DFT (LDA) run on tungsten diphosphide (WP2) [Cmc21], ε_[100] = +1.2%, uniaxial finished: length of lattice vector a = 3.171 Å, unit cell dimension b = 11.06 Å, unit-cell parameter c = 4.917 Å, volumetric mass density = 9.471 g/cm3, ⟨d_NN⟩ = 2.258 Å, shortest W–X distance (X in the first shell) = 2.466 Å [experiment: WP2 (beta, orthorhombic, Cmc21): a = 3.165, c = 4.973 Å (Cmc21 setting, on the paper's own axes); unstrained WP2 (MoP2 type, Cmc21): density 9.17 g/cm³]
PET-OMat-S (machine-learned potential) run on Li2NdSm [Fm-3m] finished: wavenumber of the lowest-lying optical phonon at the Brillouin zone centre (negative if imaginary) = 90.56 cm⁻¹
DFT-PBEsol run on BaFe2HfO6 [R3] (remark: doubtful: it includes the strain energy of another functional's geometry) finished: E_form = -2.32 eV per atom
DFT (LDA) run on HfS3TeW [P3m1], at 1 GPa finished: calculated bandgap energy = 0.00 eV
DFT-PBE run on TaMoIn6 [P4/mmm] finished: E_form = 0.29 eV per atom
DFT-PBE run on L10 CuNi (remark: doubtful) finished: density of states within about 0.2 eV of the Fermi energy = 1.213 states/eV per atom
DFT-PBE run on TbFe3NiC [P6/mmm] finished: volume per atom = 12.4 A^3/atom
DFT-PBE run on Ba2O6SnTi [Pmm2], -2% (001) biaxial strain finished: length of lattice vector a = 4.019 Å, unit cell dimension b = 7.984 Å, unit-cell parameter c = 4.259 Å, volumetric mass density = 6.528 g/cm3, ⟨d_NN⟩ = 2.129 Å, shortest Ba–X distance (X in the first shell) = 2.807 Å